{"formula": "La₂O₂Se", "sg": "No. 164", "case": "-3% (0001) biaxial strain", "xc": "DFT-PBE", "theoretical band gap [eV]": 2.2}
{"formula": "YLuAl2O6", "sg": "P-3m1", "xc": "MACE-MPA-0 (machine-learned potential)", "incompressibility [GPa]": 172}
{"formula": "AlAsGaN", "sg": "No. 25", "case": "uniaxial [100] strain of +0.75%", "xc": "DFT-r2SCAN", "remark": "doubtful", "density of electronic states g(E) within roughly 0.2 eV on either side of the Fermi level [states/eV per atom]": 0.075}
{"formula": "Sr2HfTiO6", "sg": "Amm2", "case": "-2.4% biaxial strain in the (001) plane", "xc": "MACE-MPA-0+D3(BJ) (machine-learned potential)", "strain-induced change in total energy [meV per atom]": 16.04, "average in-plane normal stress (+ tensile, − compressive) [GPa]": -8.405}
{"formula": "MnCr2S4", "sg": "C2/m", "case": "+2.4% uniaxial strain along [010], other dimensions held", "xc": "PW91+U", "max. atomic spin moment ms [μB]": 4.371, "experimental value": "unstrained MnCr2S4 (Fd-3m): ordered moment = 4.7 μB (for Mn, at 4.2 K, by neutron diffraction)"}
{"formula": "As₃B₂Ga", "sg": "No. 44", "xc": "revPBE", "remark": "doubtful", "electron band mass [m₀]": 0.30}
{"formula": "GeO₄Ti", "sg": "No. 65", "xc": "DFT-PBEsol", "remark": "without LO-TO splitting", "highest optical phonon frequency at Γ [cm-1]": 808}
{"formula": "wurtzite InN", "case": "uniaxial [1-100] strain of -0.75%", "xc": "DFT-PBEsol", "theoretical band gap [eV]": 0.0, "experimental value": "unstrained InN (wurtzite, P63mc): band gap = 0.7 eV (298 K, approximate)"}
{"formula": "Nb₂O₆SrTa", "sg": "No. 38", "case": "uniaxial [001] strain of -0.8%", "xc": "DFT (LDA)", "volume [Å³/atom]": 12}
{"formula": "As₃CsCu₄", "sg": "No. 123", "xc": "PET-OMat-S (machine-learned potential)", "single-crystal elastic constant C44 [GPa]": 19.89, "νH": 0.297, "isotropic aggregate VP [km s⁻¹]": 3.166, "transverse sound velocity vt of the polycrystalline aggregate [km s⁻¹]": 1.700, "θD^el [K]": 204.7}
{"formula": "MoSe2", "sg": "R3m", "case": "on the lattice of MoS2", "xc": "HSE06@PBE", "theoretical minimum direct energy gap [eV]": 2.000, "experimental value": "unstrained MoSe2 (P63/mmc): smallest direct gap = 1.54 eV (spectroscopic ellipsometry)"}
{"formula": "CdMg₂Te₄Zn", "sg": "No. 160", "xc": "MACE-MPA-0 (machine-learned potential)", "incompressibility [GPa]": 37}
{"formula": "MoSi₆W₂", "sg": "No. 12", "case": "-0.5% (010) biaxial strain", "xc": "DFT-PBEsol", "volume [Å³/atom]": 13}
{"formula": "Co₃Mo₂Ni₃", "sg": "No. 99", "xc": "SevenNet-0 (machine-learned potential)", "single-crystal elastic constant C44 [GPa]": 98.67, "νH": 0.363, "isotropic aggregate VP [km s⁻¹]": 6.030, "transverse sound velocity vt of the polycrystalline aggregate [km s⁻¹]": 2.796, "θD^el [K]": 411.9}
{"formula": "Se₅Sn₃Te", "sg": "No. 156", "xc": "DFT (LDA)", "density of electronic states g(E) within roughly 0.2 eV on either side of the Fermi level [states/eV per atom]": 0.210}
{"formula": "Se₃Y₂", "sg": "No. 166", "case": "with the lattice vectors of Bi₂Se₃", "xc": "DFT (LDA)", "remark": "without LO-TO splitting", "highest optical phonon frequency at Γ [cm-1]": 218}